Calculated properties

formula	space group	system	method	result	experimental value
Mg1 S1 Se1 Zn1	P3m1	-1% (0001) biaxial strain	DFT (PBE)	harmonic average of the effective mass of holes over crystal directions 0.435 m₀; energy relative to the unstrained structure 1.688 meV/atom; avg. in-plane stress (+ = tension) -1.088 GPa	-
wurtzite cadmium telluride	P6_3mc	-	r2SCAN meta-GGA	average volume per atom 35.1 Å³/atom	CdTe (F-43m): volume = 34.01 Å³/atom (diffraction)
β-cobalt	-	-	DFT (PBE)	net magnetic moment μ 1.60 μ_B/atom	net moment = 1.75 μB/atom (extrapolated to 0 K, by extrapolation from cubic alloys)
C1 Ge8 Si1	Imm2	-	r2SCAN+rVV10	calculated Eg 0.00 eV	-
Ge1 Si1 Sn2	P3m1	-	GFN1-xTB (tight binding)	Voigt–Reuss–Hill shear modulus 21.81 GPa; Young's modulus E in the Hill approximation 58.86 GPa; C11 95.54 GPa; C12 49.85 GPa; C13 46.66 GPa; C33 110.0 GPa	-
SrNiSnH	P4/nmm	-2.4% biaxial strain in the (100) plane	DFT-LDA	c 7.720 Å; density 6.318 g/cc; mean nearest-neighbor separation 2.431 Å; shortest bond length from Ni to its first coordination sphere 2.457 Å; longest Ni bond length in the first coordination shell 2.477 Å; out-of-plane strain ε⊥ for the (100) orientation 1.436 %	-
S4 Ti1 Zr1	P-4m2	under 8 GPa	HSE06+D3(BJ)	calculated lowest direct band-gap energy E_dir 1.108 eV	-
NiSi2	Fm-3m	+3% biaxial strain in the (001) plane, other dimensions held	GFN1-xTB (tight binding)	lowest zone-center optical phonon frequency (negative if imaginary) 117.1 cm-1	-